Simulation summary

## SnGe5 (P63mc)
PBEsol results
calculated energy gap between occupied and unoccupied states: 0.000 eV

## AgBa2 (P-3m1), (10-10) surface, 8.2 Å thick layer
HSE06 results
D(E) averaged from about 0.2 eV below to about 0.2 eV above EF: 0.939 states/eV per atom

## Al2S3 (Cm)
r2SCAN results
atomic volume: 21.8 A^3/atom

## AuCu2SiS4 (I-42m), neutral Si-on-S antisite, 32-atom cell
r²SCAN+SOC results
D(E) averaged from about 0.4 eV below to about 0.4 eV above EF: 0.407 states/eV per atom

## AlIr7 (Fm-3m), Al-site Sn, 1/4 substitution
PET-MAD-S 1.6 (machine-learned potential) results
substitution energy E_sub: 1.50 eV

## AlZrSr2O6 (Fm-3m), Zr-site Hf, 1/4 substitution
r2SCAN results
substitution energy E_sub: -0.31 eV

## Pt3IrBa2Ge4 (P-4m2), Ba-site Cs, 1/8 substitution
PET-OMAD-S (machine-learned potential) results
substitution energy E_sub: 2.65 eV

## MgTi2Sn (P4/mmm), Pb substituting for Mg, 12.5% Pb
HISS results
D(E) averaged from about 0.4 eV below to about 0.4 eV above EF: 0.512 states/eV per atom

## Bi3InSe6 (Cm), Ti substituting for Bi (site 2 of 3), 1 in 9
r²SCAN+D3(BJ) results
calculated maximum gap around the Fermi energy: 0.677 eV
calculated energy gap between occupied and unoccupied states: 0.330 eV
expt.: Bi1.5In0.5Se3 (alloy, R-3m): band gap 0.6 eV (film, optical)

## Cd3SSeTe (Cc), (010) surface, 7.5 Å thick layer
EV93 results
CBM depth below vacuum: 3.50 eV

## InAu3Sb2 (I4/mmm)
PET-MAD-S 1.6 (machine-learned potential) results
remark: without LO-TO splitting
highest-frequency Γ mode without LO–TO splitting: 145 cm⁻¹

## Ti3Sn (Pm-3m), Mn substituting for Ti, 1 in 24
MACE-MPA-0 (machine-learned potential) results
substitution energy E_sub: 0.43 eV